Q: What does MS-PBEl give for Ca$_4$AgAuCu$_8$As$_6$ (I$\bar{4}$2m, #121)?
A: The electronic DOS in a window of about ±0.4 eV centered on the Fermi energy is 0.300 states/eV per atom.

Q: What does HSE06 give for LaTa$_2$Ru$_3$ (P4/mmm, #123)?
A: The electronic DOS in a window of about ±0.4 eV centered on the Fermi energy is 0.468 states/eV per atom.

Q: What does r2SCAN give for MgCd$_3$Te$_4$ (Pm$\bar{3}$m, #221)?
A: The electronic DOS in a window of about ±0.4 eV centered on the Fermi energy is 0.388 states/eV per atom and the enthalpy of mixing ΔH$_{mix}$ from the Fm$\bar{3}$m end members CdTe and MgTe is 8.075 meV per atom.

Task: estimate the MS-B86bl result for Sc$_9$Al$_3$N$_2$ (P$\bar{3}$m1, #164).
Answer: electronic DOS in a window of about ±0.4 eV centered on the Fermi energy 0.763 states/eV per atom

Q: What does r²SCAN+SOC give for Ti$_5$Ge$_3$ (P$\bar{3}$1m, #162)?
A: The electronic DOS in a window of about ±0.4 eV centered on the Fermi energy is 0.676 states/eV per atom.

Task: estimate the PBEsol result for neutral He at an interstitial site in ScCu$_2$O$_4$ (I4$_1$/a, #88) (simulation box of 28 atoms).
Answer: electronic DOS in a window of about ±0.4 eV centered on the Fermi energy 0.387 states/eV per atom, spin polarization P close to the Fermi level 26.08 %, net spin magnetic moment per cell 3.357 Bohr magnetons and largest atomic spin magnetic moment 0.332 Bohr magnetons

Task: estimate the PBEsol result for Ca substituting for Ba (next to 3 Ba, 12 Mg and 1 Sr) in Ba3SrMg8 (P3m1) (1 in 9).
Answer: electronic DOS in a window of about ±0.4 eV centered on the Fermi energy 0.802 states/eV per atom

Q: What does rev-vdW-DF2 give for NpOI (P4/nmm, #129) (remark: doubtful)?
A: The electronic DOS in a window of about ±0.4 eV centered on the Fermi energy is 1.797 states/eV per atom and the spin polarization P close to the Fermi level is 99.91 %.

Task: estimate the GFN1-xTB (tight binding) result for Si4C3Sn (R3m).
Answer: electronic DOS in a window of about ±0.4 eV centered on the Fermi energy 0.116 states/eV per atom

Task: estimate the r²SCAN+SOC result for Te incorporated on the Se sublattice (next to 3 Y) in La$_3$Y$_2$Se$_6$ (C2/m, #12) (on 1 of 18 sublattice sites).
Answer: electronic DOS in a window of about ±0.4 eV centered on the Fermi energy 0.332 states/eV per atom

Q: What does HISS give for Zn$_7$Ga$_3$ (P$\bar{1}$, #2)?
A: The electronic DOS in a window of about ±0.4 eV centered on the Fermi energy is 0.201 states/eV per atom.

Q: What does HSE06 give for PuAl3 (Pm-3m) (remark: doubtful: the cells may be in different spin or electronic states, so their differences needn't come from the stated change)?
A: The electronic DOS in a window of about ±0.4 eV centered on the Fermi energy is 0.532 states/eV per atom and the largest atomic spin magnetic moment is 5.059 Bohr magnetons.

Task: estimate the HSE06 result for a neutral Ir-on-Ta antisite in TaNb2Ir (P42/mmc) (32-atom cell).
Answer: electronic DOS in a window of about ±0.4 eV centered on the Fermi energy 0.512 states/eV per atom

Task: estimate the r2SCAN result for B incorporated on the C sublattice in FeAg$_3$C$_6$N$_6$ (P$\bar{3}$1m, #162) (on 1 of 12 sublattice sites).
Answer: electronic DOS in a window of about ±0.4 eV centered on the Fermi energy 0.161 states/eV per atom, spin polarization P close to the Fermi level -33.33 %, net spin magnetic moment per cell 1 Bohr magnetons and largest atomic spin magnetic moment 0.817 Bohr magnetons

Q: What does HSE06 give for a neutral vanadium-on-Sc antisite in ScV$_3$B$_8$ (P6/mmm, #191) (simulation box of 48 atoms)?
A: The electronic DOS in a window of about ±0.4 eV centered on the Fermi energy is 0.281 states/eV per atom.

Task: estimate the r2SCAN result for a neutral Zn vacancy (site 2 of 3) in Zr4NbZn5 (P4/mmm) (40-atom cell).
Answer: electronic DOS in a window of about ±0.4 eV centered on the Fermi energy 0.547 states/eV per atom

Q: What does r²SCAN-L give for Cu incorporated on the Co sublattice in CoWP$_2$ (P6$_3$/mmc, #194) (on 1 of 8 sublattice sites)?
A: The electronic DOS in a window of about ±0.4 eV centered on the Fermi energy is 0.378 states/eV per atom.

Q: What does r2SCAN give for Au14CuGe (Amm2)?
A: The electronic DOS in a window of about ±0.4 eV centered on the Fermi energy is 0.307 states/eV per atom.

Q: What does HSE06 give for Hf incorporated on the Sc sublattice (site 3 of 4) in Sc$_5$Ga$_3$ (C2/m, #12) (on 1 of 20 sublattice sites)?
A: The electronic DOS in a window of about ±0.4 eV centered on the Fermi energy is 0.547 states/eV per atom.

Q: What does HSE06 give for a neutral vacancy on the Au sublattice in AuAg (P$\bar{3}$m1, #164) (simulation box of 36 atoms) (remark: doubtful)?
A: The electronic DOS in a window of about ±0.4 eV centered on the Fermi energy is 0.282 states/eV per atom.

Q: What does r2SCAN give for WV$_2$O$_6$ (P4$_2$/mnm, #136)?
A: The electronic DOS in a window of about ±0.4 eV centered on the Fermi energy is 0.365 states/eV per atom, the spin polarization P close to the Fermi level is 93.93 % and the largest atomic spin magnetic moment is 1.694 Bohr magnetons.
In the lab, it shows an ordered moment of 0.9 μB (for V, neutron powder diffraction).

Task: estimate the PBEsol result for beta-Ta$_2$N.
Answer: electronic DOS in a window of about ±0.4 eV centered on the Fermi energy 0.374 states/eV per atom

Task: estimate the r²SCAN+SOC result for Pb incorporated on the In sublattice in MgLaAgIn (F$\bar{4}$3m, #216) (on 1 of 8 sublattice sites).
Answer: electronic DOS in a window of about ±0.4 eV centered on the Fermi energy 0.391 states/eV per atom

Task: estimate the r2SCAN result for YIrSi (Pnma).
Answer: electronic DOS in a window of about ±0.4 eV centered on the Fermi energy 0.377 states/eV per atom

Q: What does r²SCAN+SOC give for Li incorporated on the Ag sublattice in ScPt$_2$Ag (I4/mmm, #139) (on 1 of 8 sublattice sites)?
A: The electronic DOS in a window of about ±0.4 eV centered on the Fermi energy is 0.328 states/eV per atom.

Q: What does r2SCAN give for neutral C at an interstitial site in YGa$_6$Al (P4/mmm, #123) (simulation box of 64 atoms)?
A: The electronic DOS in a window of about ±0.4 eV centered on the Fermi energy is 0.367 states/eV per atom.

Task: estimate the PBEsol result for a neutral Bi-on-Te antisite in La$_2$BiTe (I4$_1$/amd, #141) (simulation box of 32 atoms).
Answer: electronic DOS in a window of about ±0.4 eV centered on the Fermi energy 0.461 states/eV per atom

Task: estimate the PBEsol result for Pd$_{11}$SiIn$_4$ (Immm, #71) (dopant pair: middle).
Answer: electronic DOS in a window of about ±0.4 eV centered on the Fermi energy 0.387 states/eV per atom

Task: estimate the r²SCAN+SOC result for neutral H at an interstitial site in BaPd$_2$Bi$_3$ (R$\bar{3}$m, #166) (simulation box of 24 atoms).
Answer: electronic DOS in a window of about ±0.4 eV centered on the Fermi energy 0.345 states/eV per atom

Task: estimate the BEEF-vdW result for HfZr$_2$Ti$_4$N$_7$ (R3m, #160).
Answer: electronic DOS in a window of about ±0.4 eV centered on the Fermi energy 0.401 states/eV per atom

Task: estimate the r2SCAN result for a neutral vacancy on the As sublattice (site 2 of 2) in Sc$_4$As$_3$Se (Cmmm, #65) (simulation box of 32 atoms).
Answer: electronic DOS in a window of about ±0.4 eV centered on the Fermi energy 0.324 states/eV per atom

Q: What does MN15-L give for MgInAl (I4mm, #107)?
A: The electronic DOS in a window of about ±0.4 eV centered on the Fermi energy is 0.441 states/eV per atom.